Calculated properties

- Pr₂VO₄(AsO₄) (I4̄m2, tetragonal): r2SCAN energy of formation -2.90 eV/atom
- La₁₀Os₇Ir₃Si₁₀ (Pmm2, orthorhombic): r2SCAN bulk modulus 76 GPa
- Ca₃GaO(210) surface (Pm3̄m, cubic): PBEsol work function 2.78 eV
- Ni₃AuGe₄(011) surface (Pm, monoclinic), slab: large: RPBE adsorption energy of H by RPBE -0.04 eV, adsorption energy of Cl by RPBE -0.71 eV, adsorption energy of H less that of Cl by RPBE 0.67 eV
- NbSi2N4 (P63/mmc), (0001) surface: r2SCAN ionization energy 5.85 eV
- Zr₂Fe₃Ni(211) surface (P4̄3m, cubic): r2SCAN surface energy 2.27 J/m2
- Sr₂Fe₄GeAs₃ (Pmn2₁, orthorhombic): r2SCAN energy of formation -0.52 eV/atom
- Ba2BiCoO6 (I4/mmm): r2SCAN+U volume 14.1 Å³/atom
- Ca₄Mg₅Rh₂O₄ (I4/mmm, tetragonal): r2SCAN+rVV10 shear modulus 59 GPa, Young's modulus 145 GPa
- PdPS (Pbcn, orthorhombic): r2SCAN density 5.01 g/cm³, energy above competing phases -57 meV/atom, cohesive energy 3.99 eV/atom; vs expt.: density 5.13 g/cm³ (single crystal, directly measured)
- Tb₄Y₁₂As₁₅Te(100) surface (Im3̄m, cubic): r2SCAN+rVV10 surface energy 0.89 J/m2
- Sr₁₆UTa₆TcO₂₄N₈ (P1, triclinic): r2SCAN computed band gap 0.30 eV
- NaCo₃Ge₄ (R3̄m, rhombohedral): r2SCAN net moment 0.00 μB/atom
- Li₃PaO₄ (Pm3̄n, cubic): r2SCAN volume 9.9 Å³/atom
- ilmenite-type LiAsO₃ (R3̄, rhombohedral): HISS computed band gap by HISS 7.00 eV, computed excess of the least direct gap over the band gap by HISS 0.20 eV
- NiV₂MoO₉ (C2/m, monoclinic): r2SCAN+U+rVV10 (remark: the magnetic order is undecided) largest atomic moment 1.68 μB, magnetisation 0.16 T, lead of parallel spins over the best other order -1 meV per magnetic atom
- Sr3Cu3Mn2O4Se3 (Pm): r2SCAN volume 16.5 Å³/atom
- Ni₆Au₃Ga₂ (P1̄, triclinic): r2SCAN density 12.50 g/cm³, energy above competing phases 70 meV/atom, cohesive energy 4.12 eV/atom, states at Fermi level 0.60 per eV per atom
- BiInSe₃ (R3m, rhombohedral): HSE06 computed band gap 1.22 eV; vs expt.: BiInSe3 (alloy, R-3m): band gap 0.85 eV (film, optical)
- HgIF(001) surface (P2₁/m, monoclinic): r2SCAN+rVV10 (remark: about 1.1 eV more on a face of like energy) semilocal electron affinity 5.06 eV, semilocal ionisation energy 6.15 eV
- Nb₅Se₄ (I4/m, tetragonal): r2SCAN+rVV10 volume 18.7 Å³/atom
- Ta₂WAu (P4/nmm, tetragonal): PBEsol shear modulus 76 GPa, Young's modulus 206 GPa
- Y₄N₂Te₃ (C2/m, monoclinic): HSE06 computed least direct gap 1.87 eV, computed band gap with spin-orbit coupling 1.38 eV
- AlSbO₄(100) surface (I4₁md, tetragonal): r2SCAN+rVV10 semilocal ionisation energy 8.21 eV, semilocal electron affinity 5.82 eV